Computed values

Na$_2$Nb$_2$O$_3$S$_3$ [R3, rhombohedral] | PBE | hole mass (harmonic mean over directions) 0.906 m_e
HfZr$_5$N$_6$ [C2/m, monoclinic], +1.5% uniaxial strain along [010] | CHGNet 0.3.0 (machine-learned potential) | volume 12.2 Å³ per atom
FeSn$_2$ [Fmmm, orthorhombic] | PBE | net magnetic moment 0.00 μB per atom
Ge$_3$C$_2$Si [P6$_3$/mmc, hexagonal] | PBEsol (remark: doubtful) | lowest optical phonon at the zone centre (negative if imaginary) -58.92 cm⁻¹
Sc$_2$GaAl$_2$P$_5$ [Imm2, orthorhombic] | SevenNet-0 (machine-learned potential) | volume 22.9 Å³ per atom
BaHfN2 [R3m], +1.2% biaxial strain in the (0001) plane | PBEsol | energy relative to the unstrained cell 3.242 meV/atom | mean in-plane stress, positive in tension 2.239 GPa
CuSn$_3$O$_4$ [P4mm, tetragonal] | rev-vdW-DF2 | density of states within about 0.2 eV of the Fermi level 0.223 states/eV per atom
NiWO$_4$ [P2/c, monoclinic], -1.5% biaxial strain in the (001) plane | PBE | mean electron effective mass 0.84 electron masses
A15 Mo3Ga [Pm-3n], at 1.5 GPa | PBEsol | volume 14.7 Å³ per atom [measured: Mo3Ga (Pm-3n) at ambient pressure: volume 15.05 Å³/atom (35 K, diffraction)]
Hg$_2$SSe [P3m1, trigonal], +1.5% uniaxial strain along [0001], other dimensions held | rev-vdW-DF2 | energy relative to the unstrained cell 1.518 meV/atom | uniaxial stress, positive in tension 1.135 GPa
HfZr$_2$TiO$_8$ [C222, orthorhombic], +1.5% shear strain between [010] and [100] | HSE06 | calculated band gap 4.63 eV
Pt3NiAl4 [R3], +2% uniaxial strain along [1-100], other dimensions held | EAM (force field) | energy relative to the unstrained cell 2.517 meV/atom | uniaxial stress, positive in tension 2.657 GPa
Pd$_2$SnGe [Pmn2$_1$, orthorhombic], -2% uniaxial strain along [100] | LDA | density of states within about 0.2 eV of the Fermi level 0.232 states/eV per atom | energy relative to the unstrained cell 1.224 meV/atom | uniaxial stress, positive in tension -1.077 GPa
GeSi$_9$ [I$\bar{4}$m2, tetragonal], +0.8% uniaxial strain along [100] | PBE | mean electron effective mass 0.27 electron masses
Cr$_4$OSe$_3$Cl$_4$ [Pmm2, orthorhombic] | rev-vdW-DF2 (remark: doubtful) | density of states within about 0.4 eV of the Fermi level 0.295 states/eV per atom | spin polarisation near the Fermi level 95.41 %
LaNbO$_4$ [P$\bar{4}$m2, tetragonal] | MACE-MPA-0 (machine-learned potential) | volume 12.8 Å³ per atom [measured: LaNbO4 (C2/c): volume 13.85 Å³/atom (diffraction)]
WN$_2$ [P6$_3$/mmc, hexagonal] | PBE0 | calculated band gap 2.61 eV
VNbS4, sheet | revPBE | net magnetic moment 0.27 μB per atom
NbMo [Pm$\bar{3}$m, cubic] | PET-OMat-S (machine-learned potential) | bulk modulus 211 GPa
Li$_2$PdH$_4$ [I4/mmm, tetragonal], +3% biaxial strain in the (001) plane | PBEsol | energy relative to the unstrained cell 4.032 meV/atom | mean in-plane stress, positive in tension 2.544 GPa
InAlSe3 [Cm] | HSE06@PBE | calculated smallest direct gap 1.631 eV
Ca$_4$Cr$_6$ReO$_{16}$ [C2, monoclinic] | PBE+U | formation energy -2.40 eV per atom
RuFe [Cmmm] | LDA | lattice constant a 2.772 Å | lattice constant b 4.262 Å | lattice constant c 4.156 Å | density 10.61 g/cm³ | mean distance to the nearest neighbour 2.498 Å
C11b NbSi$_2$ [I4/mmm, tetragonal] | PBEsol | density 5.692 g/cm³ | mean distance to the nearest neighbour 2.671 Å | lattice constant a 3.257 Å | lattice constant c 8.202 Å | mean distance from the Si site to its 10 nearest neighbours 2.688 Å [measured: NbSi2 (P6222): density 5.45 g/cm³ (pycnometric, pycnometry)]
Pb$_2$HfZrO$_6$ [P4mm, tetragonal], +1.6% biaxial strain in the (110) plane, other dimensions held | PBEsol | calculated smallest direct gap 2.348 eV
BiPS4 [I-4] | PET-OMAD-S+D3(BJ) (machine-learned potential) (remark: without LO-TO splitting) | highest zone-center phonon frequency 527 cm⁻¹
WMoS$_2$Se$_2$ [Pm, monoclinic], -1.5% biaxial strain in the (001) plane | LDA (remark: doubtful) | mean electron effective mass 0.52 electron masses
CoNi$_4$Si$_{10}$ [Immm, orthorhombic], +1.2% biaxial strain in the (001) plane | PBEsol | longest distance from Si to its first shell of neighbours 2.348 Å | strain normal to the (001) plane -0.912 %
W$_5$Ta [Cmmm, orthorhombic] | r2SCAN | density of states within about 0.2 eV of the Fermi level 0.366 states/eV per atom
cubic SrF$_2$, +2.4% biaxial strain in the (110) plane, other dimensions held | PBEsol | mean in-plane stress, positive in tension 3.609 GPa
NaBiO2 [R-3m], +4.5% biaxial strain in the (10-10) plane | SevenNet-0+D3(BJ) (machine-learned potential) | volume 15.9 Å³ per atom [measured: unstrained NaBiO2 (C2/c): volume 15.60 Å³/atom (diffraction)]
Sn2GeSi3N8 [Pm] | SevenNet-0 (machine-learned potential) | volume 12.8 Å³ per atom